Crystal; Symmetry; Case; Theory; Volume [Å³/atom]; observed
CsRb3K2As2; P3m1; at 2 GPa; r²SCAN; 37.0; -
SrMgLaIn; P4mm; -; optB88-vdW; 32.6; -
MgSnPAs; Cc; -; B3PW91; 26.4; -
Fe3IrN; Pm-3m; -; r²SCAN; 11.3; -
Cu4O3; I4_1/amd; -; MACE-MPA-0 (machine-learned potential); 12.3; volume 12.09 Å³/atom (diffraction)
ScHfN2; P6_3/mmc; -; r²SCAN; 11.6; -
Mg6Ir2Cu; P-3m1; -; GGA-PBEsol; 16.4; -
wurtzite BP; -; -3% biaxial strain in the (0001) plane; r²SCAN; 11.0; unstrained BP (F-43m): volume 11.68 Å³/atom (diffraction)
HgZn2Te3; C222_1; -; r²SCAN; 30.7; -
In4Ga3Sb3As4; R3m; -; PET-OMat-S (machine-learned potential); 29.9; -
SiSn; P63mc; at 1 GPa; GFN1-xTB (tight binding); 27.1; -
NaMg2InSeS3; Cm; -; HSE; 25.5; -